Computed values

orthorhombic NiTiO2Br2 (Pmm2), two-dimensional (2D) nanosheet, 2 ML by LDA+U -> cleaving energy 0.3 J/m²
rhombohedral ordered Mg0.5Cd0.5Se (R3m), (11-20) face, film 8.6 angstroms in thickness by HSE06@PBE -> valence band maximum below the vacuum level 6.6 eV
cuprostibite (dicopper antimonide), (100) face, film 10.1 angstroms in thickness by DFT (PBEsol) (remark: doubtful: it includes the strain energy of another functional's geometry) -> E_surf 1.0 J/m²
Co2PtPd (Pmmm), (110) surface, 6.5 Å film by DFT (PBE) -> electronic density of states near the Fermi level (within about 0.2 eV) 1.153 states/eV per atom, spin polarisation near the Fermi level -73.33 %, largest local spin magnetic moment μ_spin 2.027 μB
monoclinic Ni2Pt2GeSi3 (Pm) by revTPSS (remark: doubtful: it includes the strain energy of another functional's geometry) -> formation enthalpy -0.6 eV/atom
monoclinic Mg2CdC3N6 (C2/m) by DFT (r2SCAN) -> hole eff. mass (directional harmonic avg.) 1.033 m₀
silica, (110) slab, thickness t ≈ 12 Å by DFT (PBE) -> CBM depth below vacuum 4.3 eV
orthorhombic ordered Mg0.5Zn0.5O (Pmc21), copper incorporated on the zinc sublattice, 1 out of 8 by HSEsol -> theoretical E_gap (HOMO-LUMO) 2.996 eV, net spin magnetisation per cell 1 μB, largest local spin magnetic moment μ_spin 0.758 μB
hexagonal boron nitride (P-6m2), two-dimensional (2D) nanosheet, 2 ML by PBE0@PBE -> theoretical band-gap energy 6.4 eV [lab value: BN (P-6m2): optical gap 5.83 eV (film, 1 layer, UV-vis absorption)]
Fe2Co, (010) slab, approximately 8 Å thick, {110} in cubic notation, with ruthenium replacing the outermost iron by DFT (r2SCAN) -> magnetization M 1.8 μB/atom
trigonal ordered Mg0.5Cd0.5S (P3m1), neutral cadmium-site vacancy, 36-site supercell by DFT (PBEsol) (remark: doubtful: the moment doesn't fit the electron count, so bands are partly filled on this k-mesh) -> net spin magnetisation per cell 1.878 μB, largest local spin magnetic moment μ_spin 0.214 μB
hexagonal NiMoP2 (P63/mmc), neutral phosphorus-on-molybdenum antisite defect, 32-atom supercell, elemental reference states by DFT (PBE) -> E_form 3.6 eV
hexagonal TaNbCP (P-6m2), (11-20) face, film 4.0 angstroms in thickness by DFT (PBE) (remark: doubtful: the cells may differ in a second way, such as a distortion that only some of them made, so their differences needn't come from the stated change) -> E_surf 0.6 J/m²
monoclinic Bi4SSe3Te2 (C2/m), two-dimensional (2D) nanosheet, 2 ML by PBE+D4 -> valence band maximum below the vacuum level 5.1 eV
rock-salt niobium carbide, (110) face, film 7.9 angstroms in thickness by DFT (r2SCAN) -> vacuum work function 3.7 eV [lab value: NbC (Fm-3m): work function 3.8 eV]
monoclinic Li3Zn2SbO6 (C2/m), (010) face, film 13.4 angstroms in thickness by DFT (PBEsol) (remark: doubtful: it includes the strain energy of another functional's geometry) -> E_surf 1.3 J/m²
rutile tin dioxide, (001) face, film 6.5 angstroms in thickness by DFT (PBE) -> CBM depth below vacuum 6.1 eV [lab value: SnO2 (P42/mnm): electron affinity 4.8 eV]
tetragonal YScInN3 (I4mm), (110) face, film 9.3 angstroms in thickness by PET-MAD-S 1.6 (machine-learned potential) -> E_surf 1.0 J/m²
NiAs-type CrSb (P63/mmc) by PET-OMat-S (machine-learned potential) -> volume per atom 21 Å³/atom [lab value: volume 19.88 Å³/atom (diffraction)]
orthorhombic selenium (Pbam), (110) face, film 14.5 angstroms in thickness by r²SCAN+D4 (remark: doubtful) -> vacuum work function 5.1 eV [lab value: Se (gray, P3121): work function 5.9 eV (listed as electronic, not thermal, work function)]
CuZn (R-3m), neutral Cu-on-Zn antisite, 32-atom cell, Cu-rich by PET-MAD-S 1.6 (machine-learned potential) -> E_form -0.2 eV
rock-salt sodium bromide (Fm-3m), (110) face, film 8.4 angstroms in thickness by HSE06@PBE -> theoretical band-gap energy 4.8 eV [lab value: bulk NaBr (rock-salt, Fm-3m): band gap 7.5 eV (approximate)]
SnGeTe2 (R3m), (11-20) surface, 6.4 Å film by DFT (PBE) -> theoretical minimum direct energy gap 0.562 eV
thortveitite-type cadmium pyroarsenate, (110) face, film 5.6 angstroms in thickness by DFT (PBE) -> average nearest-neighbour interatomic distance 1.823 Å, distance between the top and bottom atomic planes of the slab 4.515 Å, shortest interatomic contact 1.714 Å
trigonal Ge2SbAsTe5 (P3m1), neutral arsenic-on-germanium antisite defect (site 2 of 2), 36-atom supercell, elemental reference states by DFT (LDA) -> E_form 0.6 eV
tetragonal PbSi4C5 (I-4), neutral silicon-site vacancy, 30-site supercell by DFT (r2SCAN) (remark: doubtful: the moment doesn't fit the electron count, so bands are partly filled on this k-mesh) -> net spin magnetisation per cell 2.742 μB, largest local spin magnetic moment μ_spin 0.365 μB
InGa2P2As, (100) film, about 8 Å thick (on the ordered crystal's own axes) by SCAN -> CBM depth below vacuum 3.9 eV
W7Mo (P-4m2), Zr substituting for W (site 2 of 3), 7.14% Zr by DFT (PBE) -> electronic density of states near the Fermi level (within about 0.4 eV) 0.508 states/eV per atom
In3GaSe4 (P3m1) by PBE+D3(BJ) -> a-axis length 3.963 Å, lattice constant c 16.60 Å
trigonal AuCuSn2 (P-3m1) by DFT (PBE) -> electronic density of states near the Fermi level (within about 0.2 eV) 0.341 states/eV per atom, mean magnitude of the group velocity on the Fermi surface 11.06 10⁵ m/s, modulus of rigidity (Hill average) 26.43 GPa, Young's modulus E in the Hill approximation 71.08 GPa, C11 101.8 GPa, C12 67.78 GPa
monoclinic ordered W0.5Mo0.5O3 (Pm), two-dimensional (2D) nanosheet, 1 layer thick by vdW-DF-C09 (remark: doubtful) -> valence band maximum below the vacuum level 8.0 eV
trigonal GaBN2 (P3m1), neutral boron-site vacancy, 36-site supercell by hybrid DFT (HSE06) -> theoretical max. energy gap near EF 2.833 eV, theoretical E_gap (HOMO-LUMO) 0.482 eV, net spin magnetisation per cell 2.999 μB, largest local spin magnetic moment μ_spin 0.532 μB